With PET-OMat-S (machine-learned potential), we obtain for CrTaO4 in #31 a cell volume per atom of 13 Å³ per atom.
Calculations on YSc2InN4 in #119 with DFT-PBEsol yield an electron effective mass of 0.27 m_0.
With DFT-PBEsol, we obtain for anti-CdI2-type Ta2C ((0001) in-plane biaxial strain of -1%) a lowest ω_opt(Γ) (< 0 if imaginary) of 130.5 1/cm.
Calculations on Ga5AlP3Sb3 in #146 (using the Ga5AlAs3Sb3 cell parameters) with DFT-PBE yield a DOS within ~0.4 eV of EF of 0.074 states/eV per atom.
With DFT-r2SCAN, we obtain for BAlAsSb in #160 a calculated direct band gap of 1.319 eV.
With Tersoff (force field), we obtain for ordered Ge0.1Si0.9 in #160 (under uniaxial strain of +2% in the [1-100] direction) an energy difference ΔE with respect to the unstrained lattice of 3.528 meV per atom and a uniaxial stress σ (positive in tension) of 2.802 GPa.
With DFT-r2SCAN, we obtain for RuCo2NiSi8 in #8 a cell volume per atom of 13 Å³ per atom.
With MACE-MPA-0 (machine-learned potential), we obtain for Co2MoVP4 in #187 a lowest ω_opt(Γ) (< 0 if imaginary) of 126.3 1/cm.
Calculations on Pb2TiHfO6 in #38 with HSE03 yield a calculated band-gap energy of 3.1 eV.
Calculations on ZnO (under uniaxial strain of +1% in the [0001] direction) with PET-OMat-S (machine-learned potential) yield a cell volume per atom of 12 Å³ per atom. In experiments on unstrained ZnO (P63mc), the volume is 11.90 Å³/atom (293 K, diffraction).
With DFT-PBE, we obtain for Ni2InSn in #225 ((001) in-plane biaxial strain of +1%) a cell volume per atom of 16 Å³ per atom.
Calculations on TaMoS2Se2 in #187 ((0001) in-plane biaxial strain of -2.4%) with PBE+D3(BJ) yield a DOS within ~0.2 eV of EF of 0.450 states/eV per atom, an energy difference ΔE with respect to the unstrained lattice of 17.54 meV per atom and a ⟨σ∥⟩ (tension positive) of -6.245 GPa.
Calculations on InAlB2N4 in #160 with vdW-DF-C09 (remark: doubtful: it includes the strain energy of another functional's geometry) yield a heat of formation of -0.7 eV/atom.
Calculations on Ba2NiWSe6 in #225 with DFT-r2SCAN (remark: doubtful: it includes the strain energy of another functional's geometry) yield a heat of formation of -0.9 eV/atom.
Calculations on CsRbClI in P4mm (-3.6% biaxial strain in the (001) plane, other dimensions held) with PBE0@PBE yield a calculated band-gap energy of 6.0 eV.
Calculations on a sheet of AlSe (+1.5% uniaxial strain along a shortest lattice vector, other dimensions held) with DFT-r2SCAN yield a mean nearest-neighbor separation of 2.462 angstrom, a vertical height h between the lowest and highest atoms of 3.152 angstrom, a shortest bond length from Se to its first coordination sphere of 2.462 angstrom and a distance from selenium to the furthest atom in its first coordination sphere of 2.476 angstrom.